As measured, NbC (phase not stated) has a band gap of 0 eV (a metal, no gap). Calculations on niobium(IV) carbide (NbC) (P6_3/mmc) with PW91+SOC yield a theoretical energy gap of 0.00 eV.
Measurements on unstrained Mg2Cu (Fddd) find a volume of 18.22 Å³/atom (diffraction). With EAM (force field), we obtain for Mg2Cu (Fddd) (uniaxially strained by +2% along [010]) (remark: doubtful: it relaxed to a cell whose proportions differ from the given one's by over 8%) an average volume per atom of 19.7 Å³ per atom.
With HSE06+D3(BJ), we obtain for GeSiS2Se2 (C2) (67% unlike-species pairs, C2 ordering) a theoretical energy gap of 2.87 eV.
With DFT-r2SCAN, we obtain for a free-standing 2D crystal of Sn2BiNbO6 (isotropic in-plane strain of +3.2%) (remark: doubtful) an E_strain of 19.72 meV/atom.
With SevenNet-0 (machine-learned potential), we obtain for Sn2GeSiO8 (Cmm2) (biaxial ε_∥ = -3.6%, (010) plane) an E_strain of 50.85 meV/atom and a ⟨σ_∥⟩ (tension positive) of -22.97 GPa.
With DFT (LDA), we obtain for Re2Se4Cl5 (P1) (remark: doubtful) an effective mass of electrons of 4.14 m_0.
Calculations on Au3Sn (Fm-3m) (lattice fixed to that of Au3Pb) with TPSS yield a theoretical energy gap of 0.00 eV.
Calculations on LiCa2LuTi4O12 (I4/mmm) (at a pressure of 4 GPa) with DFT (LDA) yield a theoretical E_g (direct) of 1.972 eV.